Computed values

| Crystal | Space group | Case | Theory | Remark | Result | measured |
|---|---|---|---|---|---|---|
| Hf2Zr2C3 | P-1 | (001) surface, 11.2 Å film | GGA-PBEsol | - | surface energy γ 2.20 J m-2 | - |
| TaPt4 | C2/m | neutral N interstitial, 30-atom cell, Pt-rich | BEEF-vdW | doubtful: it includes the strain energy of another functional's geometry | defect formation enthalpy ΔH_f 1.51 eV | - |
| Mg2CdZnS4 | I-42m | Hg substituting for Cd, 1 in 5 | optB86b-vdW | doubtful: it includes the strain energy of another functional's geometry | substitutional energy 1.04 eV | - |
| In3Ga3P2As4 | C222 | - | r²SCAN | - | theoretical E_g 0.61 eV | - |
| ZrZnInAl | Pmmm | lithium atom occupying a zinc lattice site (LiZn), sublattice concentration 1/8 | r²SCAN | - | unit-cell parameter a 4.139 Å; unit-cell edge length b 4.170 Å; unit cell dimension c 4.262 Å; average distance from the dopant site to its 12 nearest neighbors 2.957 Å; lattice volume change on a per-atom basis 0.308 % | - |
| LiO | P-6m2 | (11-20) facet, film thickness 9.3 Å | HSE | - | electron affinity χ 1.03 eV | - |
| laitakarite (Bi4Se3) | - | vanadium atom occupying a bismuth lattice site (3-fold site), sublattice concentration 1/16 | LDA+U | doubtful: the moment doesn't fit the electron count, so bands are partly filled on this k-mesh | theoretical HOMO-LUMO energy gap ΔE_HL 0.000 eV | - |
| scheelite-type LuVO4 | - | (101) facet, film thickness 4.5 Å | GGA-PBEsol | - | theoretical E_g 3.46 eV | bulk LuVO4 (I41/amd): band gap = 3.87 eV (luminescence excitation spectra) |
| YSc4In2N7 | C2/m | lutetium atom occupying a scandium lattice site (LuSc) (site 1 of 2), doped with 25% lutetium | DD-r2SCANH | - | theoretical largest energy gap near the Fermi level 2.036 eV; theoretical HOMO-LUMO energy gap ΔE_HL 2.036 eV | - |
| Co2AlSi2 | P-3m1 | Sb substituting for Al, 1 in 6 | PET-OMAD-S (machine-learned potential) | - | substitutional energy 2.39 eV | - |
| Ag2ClF2 | Fddd | (001) surface, 7.1 Å film | r²SCAN | - | average DOS within approximately ±0.2 eV of the Fermi level 0.408 states/eV per atom | - |
| SrPb2Te3 | P-3m1 | - | MACE-MPA-0 (machine-learned potential) | - | formation energy per atom -0.86 eV/atom | - |
| Ga7As5Sb2 | Cm | tellurium atom occupying an antimony lattice site (TeSb) (site 1 of 2), sublattice concentration 1/6 | r2SCAN+SOC | doubtful: it includes the strain energy of another functional's geometry | substitutional energy 0.38 eV | - |
| Si8CGe7 | Pm | Ga substituting for Si (site 4 of 8), 6.25% Ga | HSEsol | - | average DOS within approximately ±0.4 eV of the Fermi level 0.104 states/eV per atom | - |
| Sn4PtS5Se5 | Cm | sheet, 2L | r2SCAN+D3(BJ) | - | theoretical E_g 1.18 eV | - |
| TiPdZn2 | F-43m | (110) facet, film thickness 4.3 Å | GGA-PBEsol | doubtful | average DOS within approximately ±0.2 eV of the Fermi level 0.979 states/eV per atom | - |